Calculated properties

1. zinc-blende aluminum antimonide, -0.8% isotropic strain within the (001) plane: PBE0@PBE calculated electronic band gap 2.29 eV [lab value: unstrained AlSb (zincblende, F-43m): band gap = 1.6 eV (0 K)]
2. Tl2InSbS4 [I-42m]: PBE0 calculated electronic band gap 2.27 eV
3. manganese selenide [Cmc21]: WC calculated electronic band gap 1.55 eV [lab value: MnSe (NaCl type, Fm-3m): band gap = 2.5 eV]
4. Al3PAsSb [Imm2]: PBEsol0 calculated electronic band gap 2.39 eV
5. magnesium metagermanate [R32], -0.8% isotropic strain within the (11-20) plane: HSE06@PBE calculated electronic band gap 4.99 eV [lab value: unstrained MgGeO3 (Pbca): optical gap = 5.68 eV (polycrystal, 295 K, diffuse reflectance)]
6. titanium rhenium telluride TiReTe4 [P-6m2]: r2SCAN calculated electronic band gap 0.00 eV
7. Fe3Ni3AlSb [Amm2]: PBE calculated electronic band gap 0.00 eV
8. indium vanadium nitride In3V3N8 [Pm], +3.6% isotropic strain within the (001) plane: PBE calculated electronic band gap 1.06 eV
9. lead aluminum hafnium oxide PbAl2HfO6 [I-42m]: BLYP calculated electronic band gap 2.66 eV
10. tantalum niobium nitride TaNb5N6 [Pmm2], +1% biaxial (100) strain at constant perpendicular cell length: PBEsol calculated electronic band gap 0.00 eV
11. indium monotelluride [P63/mmc]: HSE06 calculated electronic band gap 0.84 eV [lab value: InTe (P63/mmc): band gap = 2.1 eV (film, 1 layer, scanning tunnelling spectroscopy)]
12. ruthenium cobalt nickel silicide Ru2CoNiSi8 [P4mm]: SCAN calculated electronic band gap 0.00 eV
13. TiTaMoSi6 [P2]: PBEsol calculated electronic band gap 0.00 eV
14. In [Im-3m], +1% uniaxial strain along [111]: BLYP calculated electronic band gap 0.00 eV [lab value: unstrained In (phase not stated): band gap = 0 eV (a metal, no gap)]
15. C15 MgZn2: rev-vdW-DF2 calculated electronic band gap 0.00 eV [lab value: MgZn2 (P63/mmc): band gap = 0 eV (metallic, no gap)]
16. magnesium tin nitride [P3m1], +1.6% biaxial (11-20) strain at constant perpendicular cell length: WC calculated electronic band gap 0.00 eV [lab value: unstrained MgSnN2 (alloy, Fm-3m): band gap = 2.3 eV]